{"compound": "TlInAsBr", "space_group": "Fmmm", "system": "-2% biaxial strain in the (100) plane", "method": "PBEsol", "a-axis lattice constant [Å]": 7.147, "lattice constant b [Å]": 10.61, "unit cell dimension c [Å]": 11.41, "crystallographic density D_x [g/cm³]": 7.277, "mean nearest-neighbor separation [Å]": 2.841, "shortest bond length from As to its first coordination sphere [Å]": 2.653}
{"compound": "InGaPAs", "space_group": "R3m", "system": "+3.6% biaxial strain in the (0001) plane", "method": "r2SCAN", "a-axis lattice constant [Å]": 4.236, "unit cell dimension c [Å]": 39.55, "crystallographic density D_x [g/cm³]": 4.707, "mean nearest-neighbor separation [Å]": 2.502, "shortest bond length from Ga to its first coordination sphere [Å]": 2.449, "d_max from Ga to its first coordination shell [Å]": 2.555}
{"compound": "C15 TaV2", "space_group": "Fd-3m", "system": "-0.8% uniaxial strain along [111]", "method": "PBEsol", "a-axis lattice constant [Å]": 7.049, "crystallographic density D_x [g/cm³]": 10.73, "mean nearest-neighbor separation [Å]": 2.624, "shortest bond length from Ta to its first coordination sphere [Å]": 2.907, "d_max from Ta to its first coordination shell [Å]": 3.059, "average transverse strain [%]": 0.342, "experiment": "unstrained TaV2 (MgCu2 type, Fd-3m): a = 7.16 Å (neutron diffraction)"}
{"compound": "TiSO5", "space_group": "Pnma", "system": "+2% strain applied along the [010] axis", "method": "PBEsol", "a-axis lattice constant [Å]": 11.07, "lattice constant b [Å]": 5.360, "unit cell dimension c [Å]": 6.548, "crystallographic density D_x [g/cm³]": 2.735, "mean nearest-neighbor separation [Å]": 1.563, "shortest bond length from O to its first coordination sphere [Å]": 1.463, "experiment": "TiSO5 (Pnma): a = 10.953, b = 5.152, c = 6.426 Å (298 K, diffraction, on the paper's own axes); unstrained TiSO5 (phase not stated): density = 2.96 g/cm³"}
{"compound": "AsTe", "space_group": "Fm-3m", "method": "PBEsol", "a-axis lattice constant [Å]": 5.836, "crystallographic density D_x [g/cm³]": 6.766, "mean nearest-neighbor separation [Å]": 2.918, "shortest bond length from As to its first coordination sphere [Å]": 2.918, "d_max from As to its first coordination shell [Å]": 2.918}
{"compound": "HfAl intermetallic", "space_group": "P-6m2", "method": "PBEsol", "a-axis lattice constant [Å]": 3.017, "unit cell dimension c [Å]": 4.825, "crystallographic density D_x [g/cm³]": 8.972, "mean nearest-neighbor separation [Å]": 2.975, "experiment": "HfAl (Bf type, Cmcm): density = 9.07 g/cm³ (powder, X-ray density from cell)"}
{"compound": "Gd2NiAs2 (gadolinium nickel arsenide)", "space_group": "P6_3/mmc", "method": "PBE+U", "a-axis lattice constant [Å]": 4.127, "unit cell dimension c [Å]": 14.59}
{"compound": "MgSnZn2O4 (magnesium tin zinc oxide)", "space_group": "P-42m", "system": "at p = 8 GPa", "method": "PBE", "a-axis lattice constant [Å]": 4.767, "unit cell dimension c [Å]": 4.620, "crystallographic density D_x [g/cm³]": 5.341, "mean nearest-neighbor separation [Å]": 2.011, "shortest bond length from O to its first coordination sphere [Å]": 1.973, "d_max from O to its first coordination shell [Å]": 2.215}
{"compound": "TlI", "space_group": "Fm-3m", "method": "PBE", "a-axis lattice constant [Å]": 7.126, "crystallographic density D_x [g/cm³]": 6.081, "mean nearest-neighbor separation [Å]": 3.563, "shortest bond length from Tl to its first coordination sphere [Å]": 3.563, "d_max from Tl to its first coordination shell [Å]": 3.563, "experiment": "TlI (phase not stated): density = 7.1 g/cm³ (one of two forms listed, form not named)"}
{"compound": "Ni5Ag2Ge4O14", "space_group": "P-1", "method": "PBE+U", "a-axis lattice constant [Å]": 5.863, "lattice constant b [Å]": 7.867, "unit cell dimension c [Å]": 8.234}
{"compound": "BaSrHfTiO6", "space_group": "Pmmm", "method": "PBEsol", "a-axis lattice constant [Å]": 4.052, "lattice constant b [Å]": 5.691, "unit cell dimension c [Å]": 5.695, "crystallographic density D_x [g/cm³]": 6.919, "mean nearest-neighbor separation [Å]": 2.156}
{"compound": "AlGaAs2 (aluminum gallium arsenide)", "space_group": "P-4m2", "system": "(001) in-plane biaxial strain of -0.8%", "method": "PBEsol", "a-axis lattice constant [Å]": 3.983, "unit cell dimension c [Å]": 17.11, "crystallographic density D_x [g/cm³]": 4.526, "mean nearest-neighbor separation [Å]": 2.449, "shortest bond length from Ga to its first coordination sphere [Å]": 2.446, "d_max from Ga to its first coordination shell [Å]": 2.449}
{"compound": "Re2K3OBr10", "space_group": "I4/mmm", "system": "-1% strain applied along the [001] axis", "method": "PBEsol", "a-axis lattice constant [Å]": 7.410, "unit cell dimension c [Å]": 17.50, "crystallographic density D_x [g/cm³]": 4.509, "mean nearest-neighbor separation [Å]": 2.565, "shortest bond length from O to its first coordination sphere [Å]": 1.834, "d_max from O to its first coordination shell [Å]": 1.834}
{"compound": "Hf2ZrSe6 (hafnium zirconium selenide)", "space_group": "P-3m1", "system": "(0001) in-plane biaxial strain of -1%", "method": "PBE+D3(BJ)", "a-axis lattice constant [Å]": 3.687, "unit cell dimension c [Å]": 18.25, "crystallographic density D_x [g/cm³]": 7.125, "mean nearest-neighbor separation [Å]": 2.667, "shortest bond length from Se to its first coordination sphere [Å]": 2.663, "d_max from Se to its first coordination shell [Å]": 2.673}
{"compound": "Ca2K3SbO6", "space_group": "Fddd", "method": "PBEsol", "a-axis lattice constant [Å]": 7.193, "lattice constant b [Å]": 9.823, "unit cell dimension c [Å]": 20.09, "crystallographic density D_x [g/cm³]": 3.886, "mean nearest-neighbor separation [Å]": 2.244, "shortest bond length from K to its first coordination sphere [Å]": 2.602}
{"compound": "MnP-type CrP", "space_group": "Pnma", "method": "PBEsol", "a-axis lattice constant [Å]": 5.280, "lattice constant b [Å]": 3.018, "unit cell dimension c [Å]": 5.890, "crystallographic density D_x [g/cm³]": 5.872, "mean nearest-neighbor separation [Å]": 2.283, "minimum Cr–neighbor distance d_min [Å]": 2.283, "experiment": "a = 5.36, b = 3.11, c = 6.02 Å (on the paper's own axes), density = 5.49 g/cm³ (theoretical density)"}
{"compound": "HoGdPt2Ge4", "space_group": "C2/m", "method": "PBE+U", "a-axis lattice constant [Å]": 17.02, "lattice constant b [Å]": 8.817, "unit cell dimension c [Å]": 4.369, "conventional-cell β [°]": 104.9}
{"compound": "Na2TaNbO6 (sodium tantalum niobium oxide)", "space_group": "R3", "system": "(0001) in-plane biaxial strain of +2%", "method": "PBE", "a-axis lattice constant [Å]": 5.484, "unit cell dimension c [Å]": 15.71, "crystallographic density D_x [g/cm³]": 5.063, "mean nearest-neighbor separation [Å]": 2.021, "shortest bond length from Nb to its first coordination sphere [Å]": 1.917, "d_max from Nb to its first coordination shell [Å]": 2.155}
{"compound": "WMo3Se8 (tungsten molybdenum selenide)", "space_group": "Pmm2", "system": "(010) in-plane biaxial strain of +1.5%", "method": "r2SCAN+rVV10", "a-axis lattice constant [Å]": 3.360, "lattice constant b [Å]": 13.02, "unit cell dimension c [Å]": 5.821, "crystallographic density D_x [g/cm³]": 7.196, "mean nearest-neighbor separation [Å]": 2.541, "shortest bond length from W to its first coordination sphere [Å]": 2.537}
{"compound": "In3GaP4 (indium gallium phosphide)", "space_group": "P-43m", "method": "PBEsol", "a-axis lattice constant [Å]": 5.766, "crystallographic density D_x [g/cm³]": 4.660, "mean nearest-neighbor separation [Å]": 2.443}
{"compound": "PrNi2Sb2 (praseodymium nickel antimonide)", "space_group": "I4/mmm", "system": "at p = 1.5 GPa", "method": "PBE", "remark": "not the ground state", "a-axis lattice constant [Å]": 4.331, "unit cell dimension c [Å]": 10.79, "crystallographic density D_x [g/cm³]": 8.232, "mean nearest-neighbor separation [Å]": 2.677, "shortest bond length from Pr to its first coordination sphere [Å]": 3.389, "d_max from Pr to its first coordination shell [Å]": 3.460}
{"compound": "Ge2ZrTiO8", "space_group": "P2", "system": "(001) in-plane biaxial strain of +1.5%", "method": "r2SCAN", "a-axis lattice constant [Å]": 5.449, "lattice constant b [Å]": 5.468, "unit cell dimension c [Å]": 5.462, "crystallographic density D_x [g/cm³]": 4.846, "mean nearest-neighbor separation [Å]": 1.928, "shortest bond length from Ge to its first coordination sphere [Å]": 1.891}
{"compound": "8H-SiC", "space_group": "P63mc", "method": "PBEsol", "a-axis lattice constant [Å]": 3.079, "unit cell dimension c [Å]": 20.13, "crystallographic density D_x [g/cm³]": 3.223, "mean nearest-neighbor separation [Å]": 1.885, "shortest bond length from C to its first coordination sphere [Å]": 1.884, "d_max from C to its first coordination shell [Å]": 1.893, "experiment": "a = 3.079, c = 20.147 Å (8H); SiC (phase not stated): density = 3.21 g/cm³ (pore-free)"}
{"compound": "LaSnAlTiO6", "space_group": "F-43m", "method": "PBEsol", "a-axis lattice constant [Å]": 7.668, "crystallographic density D_x [g/cm³]": 6.313, "mean nearest-neighbor separation [Å]": 2.061}